Calculated properties

* GaCrS3 in Pnma: DFT (PBE) E_form -0.71 eV atom⁻¹
* Na2Be3H8 in #5: DFT (r2SCAN) net magnetic moment μ 0.00 Bohr magnetons per atom
* InSeI in R3m: r²SCAN+rVV10 E_exf 15.0 meV/Å^2
* Cu2BH3S4 in Cm: HSEsol E_form -0.34 eV atom⁻¹
* KMn2PS in #107: r²SCAN+rVV10 largest atom-resolved magnetic moment 3.78 μ_B, magnetization 0.00 T, ferromagnetic stabilization energy relative to the lowest competing magnetic order -565 meV per magnetic atom
* KFeO2 in #92: r²SCAN+U net magnetic moment μ 0.00 Bohr magnetons per atom
* BaZn(CO3)2 in #167: PBE0 E_form -1.93 eV atom⁻¹
* BaPa2O6 in I4/mmm: DFT (r2SCAN) net magnetic moment μ 0.00 Bohr magnetons per atom
* SrCaGe in Pnma: DFT (PBE) calculated density 3.58 g/cm³, formation energy ΔEcp relative to the most competing phases -36 meV/atom, cohesion energy 3.03 eV atom⁻¹
* RbK3Cl5 in #12: DFT (r2SCAN) cell volume per atom 36.5 Å³ per atom
* Sr2SnWO6 in P21/c: r²SCAN+U computed minimum direct band gap 1.21 eV
* La8I7 in P-6m2, no spin: DFT (r2SCAN) calculated density 6.29 g/cm³, cohesion energy 3.78 eV atom⁻¹, total DOS at the Fermi energy 0.70 per eV per atom
* β-ZrNCl: r²SCAN+D3 computed VBM–CBM gap 2.06 eV [measured: band gap 2.5 eV]
* EuNiCuP2 in I-4m2: DFT (r2SCAN) (remark: the magnetic order is undecided) net magnetic moment μ 1.35 Bohr magnetons per atom
* Ba2CoFe2O7 in #113: r²SCAN+U, by a search for non-collinear orders net magnetic moment (non-collinear calculation) 2.91 μB per formula unit
* AgI-IV: r²SCAN+rVV10 computed VBM–CBM gap 1.72 eV [measured: AgI (wurtzite, P63mc): band gap 2.8 eV (300 K)]
* Ba2CoNbO6 in #225: DFT (PBEsol) net magnetic moment μ 0.00 Bohr magnetons per atom
* CsSb2 in C2/m: r²SCAN+rVV10 net magnetic moment μ 0.00 Bohr magnetons per atom
* Na2CdSn in #194: DFT (r2SCAN) calculated density 4.23 g/cm³, formation energy ΔEcp relative to the most competing phases -69 meV/atom, cohesion energy 1.90 eV atom⁻¹, total DOS at the Fermi energy 0.06 per eV per atom
* Hf2N2S in #194: hybrid DFT (HSE06) computed VBM–CBM gap 1.77 eV
* LiNiFe2O4 in #2: r²SCAN+U net magnetic moment μ 0.88 Bohr magnetons per atom
* Zn2GaSi2As5 in C2: hybrid DFT (HSE06) computed VBM–CBM gap 1.84 eV
* CrW3N6 in #12: DFT (r2SCAN) net magnetic moment μ 0.00 Bohr magnetons per atom
* Rb2LiFeF6 in #225: r²SCAN+U largest atom-resolved magnetic moment 4.10 μ_B, magnetization 0.00 T, ferromagnetic stabilization energy relative to the lowest competing magnetic order -1 meV per magnetic atom
* OsOCl2 in #71: r²SCAN+rVV10 computed VBM–CBM gap 0.64 eV
* orthorhombic Sb2Se3, gap: HSE06, wavelength: 589, thickness: 500: r²SCAN+rVV10 computed Kane parameter Ep for the transition across the lowest direct bandgap 0.12 eV
* Ta2Fe3P in #194: DFT (r2SCAN) cell volume per atom 13.0 Å³ per atom
* Zr6CoAs2 in P-62m: DFT (r2SCAN) cell volume per atom 19.4 Å³ per atom
* BeZrN2 in #156: DFT (r2SCAN) computed VBM–CBM gap 2.32 eV
* Sb2OS2 in #5: r²SCAN+rVV10 net magnetic moment μ 0.00 Bohr magnetons per atom
* Sr3Al2Ge3 in P-62m: DFT (r2SCAN) cell volume per atom 27.7 Å³ per atom
* CsScCl4 in #189: r²SCAN+rVV10 E_form -2.47 eV atom⁻¹